Within r²SCAN+D3(BJ), Bi3S3O2 [I4/mmm, no. 139] ((001) plane strained biaxially by +1.6%) is found to have an a of 3.996 angstrom, a unit-cell parameter c of 41.94 angstrom, a volumetric mass density of 7.490 g/cm^3, an average nearest-neighbor distance ⟨d_NN⟩ of 2.413 angstrom, a smallest first-neighbour distance of bismuth of 2.350 angstrom and a longest center-to-vertex distance in the Bi coordination polyhedron of 2.843 angstrom. Measurements on unstrained Bi3S3O2 (I4/mmm) find a = 3.967, c = 41.285 Å (diffraction).
Within r²SCAN, TaAu [Cmcm] (on the lattice of TaPt) (remark: without LO-TO splitting) is found to have a top zone-centre optical mode of 200 cm^-1.
LiMgBN2 [I-4m2, no. 119] was studied in LDA, where its V/N equals 12 Å^3/atom.
Within PET-MAD-S 1.6 (machine-learned potential), Ti2TaNbC4 [P4mm] is found to have a V/N of 11 Å^3/atom.